First-principles data

orthorhombic Na2LiS3 (space group Amm2), +2% equibiaxial strain in (001), other strain components zero by GGA-PBEsol → hole eff. mass (directional harmonic avg.) 0.906 m_0, energy difference ΔE with respect to the unstrained lattice 3.102 meV/atom, average in-plane stress (tensile positive) 1.413 GPa
monoclinic Ta2Br (space group C2/m) by GGA-PBEsol (remark: without LO-TO splitting) → highest Γ-point phonon frequency 188 1/cm
monoclinic VPt2Se4Te2 (space group C2/m), under uniaxial strain of +1.6% in the [010] direction by PBE+D3(BJ) → net magnetic moment μ 0.19 Bohr magnetons per atom
cubic ScNiZn2 (space group Fm-3m) by GGA-PBEsol → crystal density 6.874 g/cm3, mean nearest-neighbor separation 2.639 angstrom, a 6.096 angstrom, average of the 8 shortest interatomic distances from the Sc site 2.639 angstrom
cubic SrTiO3 (space group Pm-3m), P = 2 GPa by GW (G₀W₀@PBE) → calculated bandgap 3.34 eV; vs expt.: SrTiO3 (cubic perovskite, Pm-3m) at ambient pressure: band gap 3.2 eV
tiemannite (HgSe) by PBE+D3 → VRH shear modulus G 11.37 GPa, E_VRH 31.63 GPa, elastic tensor component C11 55.70 GPa, elastic tensor component C12 44.60 GPa, elastic tensor component C44 18.30 GPa; vs expt.: shear modulus 14.8 GPa (isotropic average of measured elastic constants), C11 62.2 GPa (ultrasonic wave velocities), C12 46.4 GPa (ultrasonic), C44 22.7 GPa (zinc blende, 292 K, ultrasound)
cubic Pb2TiTaO6 (space group Fm-3m), P = 4 GPa by GGA-PBEsol → volume 12.4 Å3/atom
2H-Ag by EAM (force field) → volume 17.2 Å3/atom; vs expt.: volume 17.81 Å³/atom (diffraction)
tetragonal CsInCl4 (space group P42/nmc), P = 8 GPa by HSE06 hybrid DFT → calculated lowest direct band-gap energy E_dir 4.923 eV
rhombohedral PbFe2HfO6 (space group R32) by DFT-LDA → net magnetic moment μ 0.72 Bohr magnetons per atom
tetragonal LiAgIn2Se4 (space group I-4) by PET-OMAD-S (machine-learned potential) → VRH shear modulus G 14.29 GPa, E_VRH 38.33 GPa, elastic tensor component C11 51.45 GPa, elastic tensor component C12 33.60 GPa, elastic tensor component C13 34.80 GPa, elastic tensor component C33 52.71 GPa
tetragonal RuNb4 (space group I4/mmm), P = 3 GPa by PET-OMat-S (machine-learned potential) → volume 17.6 Å3/atom
rhombohedral KO3Br (space group R3m), -2% isotropic strain within the (0001) plane by PBE+D3 → calculated lowest direct band-gap energy E_dir 3.498 eV
trigonal ordered AlAs0.5P0.5 (space group P3m1) by GGA-PBE → calculated bandgap 1.71 eV
trigonal ScAlSb2 (space group P3m1) by GGA-PBEsol (remark: doubtful) → hole eff. mass (directional harmonic avg.) 0.383 m_0
rhombohedral Ba2HgB2O6 (space group R-3m), P = 12 GPa by GGA-PBE → calculated bandgap 1.94 eV
anatase TiO2 (space group I41/amd) by PET-OMat-S (machine-learned potential) (remark: without LO-TO splitting) → highest Γ-point phonon frequency 605 1/cm; vs expt.: highest zone-centre phonon 639 cm⁻¹ (anatase, powder, Raman)
cubic MgLu2S4 (space group Fd-3m), initial space group Fd-3m by PW91 → calculated lowest direct band-gap energy E_dir 1.838 eV
K2HfCl6 (space group Fm-3m) by GGA-PBEsol → lowest Γ-point phonon frequency excluding acoustic modes (imaginary reported as negative) -36.94 1/cm
tetragonal CaLiNiP2 (space group I-4m2) by GGA-PBEsol → DOS near EF (about ±0.2 eV) 0.256 states/eV per atom
orthorhombic Si2N2O (space group Cmc21) by GGA-PBEsol → electron effective mass 0.46 m_0
TaNbN (space group P4/nmm), -1.6% uniaxial strain along [110] by GGA-PBEsol → mean strain normal to the load axis 0.484 %
tetragonal AgBiO2 (space group P4mm) by HSE06 hybrid DFT → calculated bandgap 0.78 eV
Ta2VC3 (space group P-3m1) by GGA-PBE → volume 10.5 Å3/atom